PET-OMat-S (machine-learned potential) gives RuIr2NiSi8 (Cm) a volume of 15.0 Å^3/atom.

PBE+D3(BJ) predicts that rutile SnO$_{2}$ (P4$_{2}$/mnm, no. 136) (-0.8% [001] uniaxial strain) has a volume of 12.4 Å^3/atom. In the lab, unstrained SnO2 (P42/mnm) shows a volume of 11.97 Å³/atom (diffraction).

PBEsol gives CsGeI$_{3}$ (R3m, no. 160) a volume of 41.5 Å^3/atom. Experimentally, it has a volume of 42.79 Å³/atom (293 K, diffraction).

SevenNet-0 (machine-learned potential) predicts that Sr$_{2}$HfTiO$_{6}$ (Pmm2, no. 25) has a volume of 13.4 Å^3/atom.

optB88-vdW predicts that TaP (P-6m2, no. 187) has a volume of 16.1 Å^3/atom.

vdW-DF2 predicts that PtSeTe (P3m1, no. 156) (at 1.5 GPa) (remark: doubtful: it relaxed to a cell whose proportions differ from the given one's by over 8%) has a volume of 26.0 Å^3/atom.

PBEsol gives TaNbCo$_{4}$ (F-43m, no. 216) (ferromagnetic order) a volume of 12.2 Å^3/atom.

PET-MAD-S 1.6 (machine-learned potential) predicts that SiGe (Pmma, no. 51) has a volume of 21.4 Å^3/atom.